Computed values

Task: estimate the MACE-MPA-0 (machine-learned potential) result for Co2 Cr1 Fe3 O8 (R-3m) ((0001)-plane biaxial strain: +0.75%).
Answer: cell volume per atom 11.3 Å3/atom

Q: What does PBE+D3 give for Ag1 K5 Se3 (P-62m)?
A: The cell volume per atom is 35.6 Å3/atom.

Q: What does PET-OMat-S (machine-learned potential) give for Cd1 Se4 Y2 (Fd-3m)?
A: The cell volume per atom is 29.4 Å3/atom.

Task: estimate the DFT-PBEsol result for Ga2 In2 Se1 Te3 (Pmm2).
Answer: cell volume per atom 25.7 Å3/atom

Measurements on Ca (Fm-3m) find a volume of 43.63 Å³/atom (299 K, diffraction).
Task: estimate the DFT-PBE result for bcc Ca.
Answer: cell volume per atom 40.7 Å3/atom

Task: estimate the SevenNet-0 (machine-learned potential) result for Hf2V (P-3m1) (-1% biaxial strain in the (0001) plane) (remark: doubtful: it relaxed to a cell whose proportions differ from the given one's by over 8%).
Answer: cell volume per atom 19.2 Å3/atom

Task: estimate the PET-OMat-S (machine-learned potential) result for Co3 Fe13 (P4/mmm).
Answer: cell volume per atom 11.5 Å3/atom

Task: estimate the PET-MAD-S 1.6 (machine-learned potential) result for Cd2SeTe (P-6m2).
Answer: cell volume per atom 25.8 Å3/atom

When unstrained Bi1 O4 Sb1 (C2/c) is measured, the volume is 12.86 Å³/atom (293 K, diffraction).
Q: What does DFT (LDA) give for Bi1 O4 Sb1 (Cmmm) ((001)-plane biaxial strain: +1.6%)?
A: The cell volume per atom is 14.5 Å3/atom.

Task: estimate the PET-MAD-S 1.6 (machine-learned potential) result for Ge1 Si1 Ti2 (Pmma) ((100)-plane biaxial strain: +4.5%) (remark: doubtful: it relaxed to a cell whose proportions differ from the given one's by over 8%).
Answer: cell volume per atom 17.6 Å3/atom

Experimentally, Al1 C2 Ta3 (P63/mmc) has a volume of 13.32 Å³/atom (293 K, diffraction).
Task: estimate the PET-MAD-S 1.6 (machine-learned potential) result for Al1 C2 Ta3 (P6₃/mmc).
Answer: cell volume per atom 13.2 Å3/atom

Q: What does MACE-MPA-0 (machine-learned potential) give for In3 Pd8 Sb1 (P-6m2)?
A: The cell volume per atom is 17.4 Å3/atom.

Q: What does SevenNet-l3i5 (machine-learned potential) give for Li3Cr2Zn3 (P4mm) (+0.5% biaxial strain in the (001) plane) (remark: doubtful: it relaxed to a cell whose proportions differ from the given one's by over 8%)?
A: The cell volume per atom is 15.3 Å3/atom.

Q: What does DFT-PBEsol give for Cd1 Hg1 Se1 Te1 (Pmm2)?
A: The cell volume per atom is 31.5 Å3/atom.

Measurements on AlRu (Pm-3m) find a volume of 13.39 Å³/atom (diffraction).
Task: estimate the DFT-PBE result for CsCl-type AlRu.
Answer: cell volume per atom 13.6 Å3/atom

Q: What does DFT-r2SCAN give for Pb2 S1 Te1 (Fmmm)?
A: The cell volume per atom is 29.2 Å3/atom.

Task: estimate the DFT-PBE result for Co1 Ir1 Ru2 Si8 (R-3m).
Answer: cell volume per atom 14.7 Å3/atom

Task: estimate the DFT-PBE result for Ba2ZrTiO6 (P4/mmm) (-2% biaxial strain in the (110) plane).
Answer: cell volume per atom 13.8 Å3/atom

Q: What does MACE-MPA-0+D3(BJ) (machine-learned potential) give for I2 S1 (P4₂/mnm)?
A: The cell volume per atom is 36.9 Å3/atom.

Task: estimate the SevenNet-l3i5 (machine-learned potential) result for Mg3 N8 W2 Zn3 (Pm) ((001)-plane biaxial strain: +3%).
Answer: cell volume per atom 13.4 Å3/atom

In the lab, Ga1 In1 O3 (P63/mmc) shows a volume of 11.42 Å³/atom (diffraction).
Task: estimate the SevenNet-l3i5 (machine-learned potential) result for Ga1 In1 O3 (C2/m).
Answer: cell volume per atom 12.0 Å3/atom

Q: What does rigid-ion Morse (force field) give for Ge2 O8 Si1 Sn1 (Pmm2)?
A: The cell volume per atom is 9.8 Å3/atom.

Task: estimate the DFT-PBE result for Ba1 Mn4 Sb12 (Im-3).
Answer: cell volume per atom 24.3 Å3/atom

Q: What does DFT (LDA) give for Ga2 Ge1 S4 (R-3m) (at a pressure of 2 GPa)?
A: The cell volume per atom is 17.6 Å3/atom.